Calculated properties

Calculations on CeRh2Si2 [I4/mmm] with PBEsol yield a largest spin moment on one atom of 0.336 μB, a density of states within about 0.4 eV of the Fermi level of 1.681 states/eV per atom and a spin polarisation near the Fermi level of 26.41 %. In the lab, it shows an ordered moment of 1.5 μB (for Ce, at one third of the Néel temperature).
Calculations on a (110) slab of face-centered cubic Zr (slab thickness = 14.2 Å) with r2SCAN yield a calculated band gap of 0.00 eV. When bulk Zr (hexagonal, P63/mmc) is measured, the band gap is 0 eV (a metal, no gap).
With r2SCAN, we obtain for the (110) surface of Ti5Ni3 [P4/mmm] (10.5 Å film) a work function of 3.90 eV.
Calculations on a film with its surfaces parallel to the (100) planes of Fe4Ni5 (t_film ≈ 11 Å, surface ∥ parent {110}_cubic, outermost Fe → Co) with HSE06 yield a density of states within about 0.2 eV of the Fermi level of 0.210 states/eV per atom, a spin polarisation near the Fermi level of -8.68 % and a largest spin moment on one atom of 3.347 μB.
Calculations on the (100) surface of KMoPO5Cl [P4/nmm] (12.9 Å film) with LDA (remark: doubtful: it includes the strain energy of another functional's geometry) yield a surface energy of 0.52 J/m2.
With optB88-vdW, we obtain for the point defect Sc_In⁰ (site 2 of 2) in RbScIn2Cl6 [R3] (periodic cell with 40 atoms) a calculated widest gap near the Fermi level of 2.931 eV and a calculated gap between filled and empty levels of 0.000 eV.
With HSE06, we obtain for NiMoO4 [Cmcm] a calculated band gap of 4.27 eV. In the lab, NiMoO4 (monoclinic alpha-NiMoO4, C2/m) shows a band gap of 2.35 eV (powder, UV-Vis absorption).
With r2SCAN, we obtain for the (100) surface of TiBi2 [Fddd] (5.7 Å film) a surface energy of 0.54 J/m2.